Simulation summary

orthorhombic perovskite MgTiO3 (Pnma) / r²SCAN / photon energy at which the absorption coefficient reaches 10 μm⁻¹: 3.238 eV / reflectance R at λ = 589 nm: 18.70 % / n at 589 nm: 2.524 / extinction coefficient at 589 nm: 0.000 / n at 193 nm: 2.051 / extinction coefficient at 193 nm: 0.846; vs lab value: MgTiO3 (geikielite (hexagonal), R-3): refractive index = 2.19 (mean index)
tetragonal EuOI (P4/nmm, No. 129) / HSE06+D3(BJ) / largest atomic spin magnetic moment: 5.910 Bohr magnetons
tetragonal PtCoBa2N (P4/mmm, No. 123), pressurized to 6 GPa / HISS / volume: 21.6 Å³/atom
rhombohedral Al2In3P3As2 (R3m, No. 160), pressurized to 4 GPa / r²SCAN / lattice constant a: 4.036 Å / cell parameter along the c axis: 49.66 Å / D_calc: 4.559 g/cm³ / avg. NN distance rNN: 2.443 Å / minimum first-shell distance around P: 2.322 Å / longest P–X distance (X = first-shell neighbor): 2.527 Å
cubic BiRhS (P2_13, No. 198), pressurized to 3 GPa / GGA-PBEsol / hole conductivity effective mass (directional harmonic mean): 0.362 m_e
monoclinic C10H16N2O3Se4 (C2/c, No. 15) / SCAN+rVV10 / average electron effective mass: 4.87 m_e
Ni2CuAgIn2 (Amm2) / GGA-PBEsol / density of electronic states g(E) within roughly 0.2 eV on either side of the Fermi level: 0.468 states/eV per atom
C8H2F4S4 (C2/m), at 4.5 GPa / HSE06+D3 / calculated VBM–CBM gap: 2.73 eV
monoclinic SnZn2Ba2 (C2/c, No. 15) / GGA-PBEsol / incompressibility: 33 GPa
triclinic C14H10Cl4FeO2S7 (P-1, No. 2) / r2SCAN+D3(BJ)+SOC / magnetization M: 0.13 μB per atom
rhombohedral CuCoW2Nb4 (R-3m, No. 166) / HISS / density of electronic states g(E) within roughly 0.2 eV on either side of the Fermi level: 0.512 states/eV per atom / DOS spin polarization near EF: 17.56 % / largest atomic spin magnetic moment: 1.930 Bohr magnetons
PbS (Cmcm), at 2 GPa / HSE06 / median ħω of optical transitions: 3.810 eV
trigonal AuPtSb2 (P-3m1, No. 164) / PET-OMat-S (machine-learned potential) / lowest zone-center optical phonon frequency (negative if imaginary): 39.36 cm^-1
tetragonal GaZnCo2Pt2Hf2 (P-4m2, No. 115), pressurized to 6 GPa / r²SCAN (remark: doubtful: it relaxed to a cell whose proportions differ from the given one's by over 8%) / density of electronic states g(E) within roughly 0.2 eV on either side of the Fermi level: 0.227 states/eV per atom / DOS spin polarization near EF: 97.04 % / largest atomic spin magnetic moment: 1.531 Bohr magnetons
trigonal Pd2CoTi2Si4 (P-3m1, No. 164), uniaxially strained by +0.8% along [11-20] / r²SCAN / mean transverse strain ε_trans: -0.286 %
tetragonal NiFe2Mn (P4/mmm, No. 123), biaxially strained by +0.8% in the (001) plane / OFR2 (remark: doubtful) / density of electronic states g(E) within roughly 0.2 eV on either side of the Fermi level: 0.897 states/eV per atom / average Fermi velocity: 3.391 10⁵ m/s / DOS spin polarization near EF: 15.51 % / largest atomic spin magnetic moment: 2.146 Bohr magnetons
tetragonal Co2NiGe2 (P4/mbm, No. 127), pressurized to 20 GPa / r²SCAN / relative volume change: -8.031 %
alpha-WO3 (P4/nmm, No. 129) / vdW-DF3-opt2 / calculated VBM–CBM gap: 0.60 eV; vs lab value: WO3 (monoclinic, P21/c): band gap = 2.8 eV
trigonal CrCdKBr6 (P312, No. 149), biaxially strained by +0.5% in the (0001) plane / LDA / magnetization M: 0.33 μB per atom
AuTaNbSb3 (I212121) / r²SCAN / formation enthalpy: -0.14 eV/atom
monoclinic Ag5SbS4 (C2/m, No. 12), uniaxially strained by -1% along [100] / r²SCAN / lattice constant a: 15.89 Å / lattice parameter b: 3.931 Å / cell parameter along the c axis: 6.608 Å / D_calc: 6.521 g/cm³ / avg. NN distance rNN: 2.557 Å / minimum first-shell distance around S: 2.462 Å; vs lab value: unstrained Ag5SbS4 (stephanite, Cmc21): density = 6.26 g/cm³
hexagonal NpF3 (P6_3/m, No. 176) / r²SCAN / magnetization M: 1.00 μB per atom
alpha-As / r2SCAN+D3(BJ) / volume: 21.7 Å³/atom; vs lab value: volume = 21.52 Å³/atom (299 K, diffraction)
cubic Pt3V (Pm-3m, No. 221), biaxially strained by +3% in the (001) plane / CHGNet 0.3.0 (machine-learned potential) / strain energy: 8.553 meV atom⁻¹ / direction-averaged in-plane stress σip (positive for tension): 3.003 GPa
orthorhombic AgLiRb2Br2Cl2 (Pmm2, No. 25) / HSE06 / calculated VBM–CBM gap: 3.72 eV
4H-GeC (P63mc), -1.5% uniaxial strain along [0001] / GGA-PBEsol (remark: doubtful: the result may have an error that comes from the set-up or the analysis) / average electron effective mass: 0.37 m_e
monoclinic InLuCl6 (C2/c, No. 15) / vdW-DF-cx (remark: doubtful) / hole conductivity effective mass (directional harmonic mean): 1.329 m_e
trigonal AgCo4Al3 (P3m1, No. 156) / PET-OMat-S (machine-learned potential) / c44: 45.60 GPa / ν_VRH: 0.323 / polycrystalline P-wave velocity: 5.342 km/s / S-wave velocity of the polycrystalline material: 2.730 km/s / Debye temperature from elastic wave velocities: 384.9 K
trigonal Zr3HfP4 (P3m1, No. 156) / vdW-DF / calculated VBM–CBM gap: 0.00 eV
Zn3Hg5S8 (Pm) / HSE06 / mean distance between the mercury site and the 4 closest atoms: 2.553 Å
orthorhombic Al5TaTi6 (Cmmm, No. 65) / r2SCAN+rVV10+SOC / volume: 16.2 Å³/atom
monoclinic Ni4W3NbGe4 (Pm, No. 6), +1.5% (001) biaxial strain, out-of-plane dimension fixed / GGA-PBEsol / density of electronic states g(E) within roughly 0.4 eV on either side of the Fermi level: 0.489 states/eV per atom / strain energy: 9.326 meV atom⁻¹ / direction-averaged in-plane stress σip (positive for tension): 7.167 GPa